Computed values

According to DFT (r2SCAN), B substituting for Si in Cu2HgSiS2Se2 (C2) (1 in 4) has a cell parameter a of 11.82 Å, a b-axis length of 5.552 Å, a c-axis lattice parameter of 5.569 Å, an average of the 4 shortest interatomic distances from the doping site of 2.024 Å and a lattice volume change on a per-atom basis of -2.497 %. According to DFT (r2SCAN), substitutional zinc on the gallium site in GaAl₃P₃Sb (P3m1) (substituted fraction x = 1/4) has a cell parameter a of 3.949 Å, a c-axis lattice parameter of 13.25 Å, an average of the 4 shortest interatomic distances from the doping site of 2.390 Å and a lattice volume change on a per-atom basis of -0.694 %. According to DFT (r2SCAN), Zr₂Rh₂InGa (Amm2) has a cell parameter a of 3.040 Å, a b-axis length of 4.511 Å, a c-axis lattice parameter of 7.782 Å, a mass density of 8.914 g cm⁻³, a mean nearest-neighbour distance of 2.711 Å and an average distance between Ga and its 3 nearest neighbours of 2.599 Å. When LaCo2AsN (Cmcm) is measured, a = 3.76, b = 11.167, c = 7.019 Å (300 K, powder X-ray diffraction, on the paper's own axes). At the DFT-PBEsol level, LaCo₂AsN (Cmcm) shows a cell parameter a of 3.745 Å, a b-axis length of 10.90 Å, a c-axis lattice parameter of 6.842 Å, a mass density of 8.221 g cm⁻³, a mean nearest-neighbour distance of 2.088 Å and a mean nearest-neighbour distance of Co of 1.825 Å.